First-principles data

## spinel CdCr2S4 [Fd-3m]
DFT-HSE06 results
calculated minimum direct energy gap: 2.14 eV

## MgSnO3 [R3c]
DFT-HSE06 results
calculated minimum direct energy gap: 4.26 eV

## orthorhombic Y2Se3 [#70]
DFT-HSE06 results
calculated minimum direct energy gap: 2.11 eV

## tetragonal CuRbO [#139]
DFT-HSE06 results
calculated minimum direct energy gap: 2.75 eV

## monoclinic Sr2P2S6 [#14]
DFT-HSE06 results
calculated minimum direct energy gap: 4.26 eV

## orthorhombic InLi5Cl8 [#65]
DFT-HSE06 results
calculated minimum direct energy gap: 5.38 eV

## orthorhombic MgCaSrP2 [#36]
DFT-HSE06 results
calculated minimum direct energy gap: 2.04 eV

## BaSe2S [P21]
DFT-HSE06 results
calculated minimum direct energy gap: 2.08 eV

## trigonal ThPtTe2 [#156]
DFT-HSE06 results
calculated minimum direct energy gap: 1.42 eV
calculated SOC-corrected band gap: 0.58 eV

## monoclinic SrSiN2 [#14]
DFT-HSE06 results
calculated minimum direct energy gap: 4.22 eV
measured: optical gap = 4.2 eV (roughly, at an unstated temperature)

## ilmenite-type TiMgO3
DFT-r2SCAN results
calculated minimum direct energy gap: 4.08 eV
measured: band gap = 3.7 eV (298 K)

## MgCN2 [I-42d]
DFT-HSE06 results
calculated minimum direct energy gap: 5.74 eV